Simulation summary

Compound  Symmetry  Functional  ΔE$_f$ [eV/atom]  experiment
IrRhCaAs$_2$  I$\bar{4}$m2, No. 119  r2SCAN meta-GGA  -0.74  -
VCoS$_2$  P3m1, No. 156  r2SCAN meta-GGA  -0.82  -
MnLiF$_3$  P$\bar{1}$, No. 2  r2SCAN meta-GGA  -2.97  -
HgKSb  P6$_3$/mmc, No. 194  r2SCAN+rVV10  -0.45  -
MgLi$_2$O$_2$  Fdd2, No. 43  r2SCAN meta-GGA  -2.26  -
calcite-type BaCO$_3$  -  PBE0  -2.33  BaCO3 (witherite, Pnma): formation enthalpy = -1219 kJ/mol, or -2.527 eV/atom (298 K)
I-AuBr  -  r2SCAN+D4  -0.11  AuBr (phase not stated): formation enthalpy = -3.34 kcal/mol, or -0.0724 eV/atom (298.15 K)
TlP  P2$_1$/c, No. 14  r2SCAN+rVV10  0.01  -
Cs2VAl2As4  P42/mcm  r2SCAN+rVV10  -0.65  -
Dy2ReOsB4  Pmc21  DFT (PBE)  -0.54  -
Ag2CO3  P-62m  r2SCAN+D4  -0.82  Ag2CO3 (P21/m): formation enthalpy = -505.8 kJ/mol (powder, 298 K, standard thermochemical value)
Bi$_4$Pt$_3$Nd$_3$  R3m, No. 160  r2SCAN meta-GGA  -0.85  -
CN$_2$S$_2$Cl$_2$  Pbca, No. 61  rev-vdW-DF2  0.04  -
Au$_2$Y  P6/mmm, No. 191  r2SCAN meta-GGA  -0.82  Au2Y (I4/mmm): formation enthalpy = -253.8 kJ/mol (high-temperature direct synthesis calorimetry)
Cs2CaScI6  Imm2  r2SCAN+rVV10  -1.69  -
MgTi8H7  P-3m1  DFT (PBE)  -0.26  -
IrAgRb$_2$Br$_6$  P$\bar{3}$m1, No. 164  r2SCAN+rVV10  -1.04  -
Li2Si3O7  C2  r2SCAN meta-GGA  -2.82  -
S$_4$O$_7$F$_8$  P1, No. 1  r2SCAN+D4  -1.59  -
TaSi2PN6  P-1  r2SCAN meta-GGA  -0.94  -
CuBS$_2$  Pca2$_1$, No. 29  r2SCANh  -0.48  -
Ti$_9$N  P6$_3$/mmc, No. 194  r2SCAN meta-GGA  -0.40  -
PbSiO$_3$  I$\bar{4}$, No. 82  r2SCAN meta-GGA  -2.27  PbSiO3 (alamosite, P2/c): formation enthalpy = -273.83 kcal/mol
B$_3$O$_4$F  Pca2$_1$, No. 29  r2SCAN meta-GGA  -2.61  -
AlCuLi$_4$Se$_4$  P$\bar{4}$2m, No. 111  r2SCANh  -1.12  -
ZnGeN$_2$  P$\bar{4}$2c, No. 112  r2SCAN meta-GGA  -0.29  -
BaSbF  Pnma, No. 62  r2SCAN+rVV10  -2.49  -
LiMoF4  P-1  DFT (PBE)  -2.50  -
Cr$_2$Mn$_2$MgSe$_6$  R$\bar{3}$, No. 148  r2SCAN meta-GGA  -0.93  -
RuCs$_2$H$_6$Te  Cm, No. 8  r2SCAN meta-GGA  -0.24  -
In$_2$AuCuTe$_4$  P$\bar{4}$2m, No. 111  r2SCAN+rVV10  -0.30  -
WCoSi  Ama2  r2SCAN meta-GGA  -0.39  -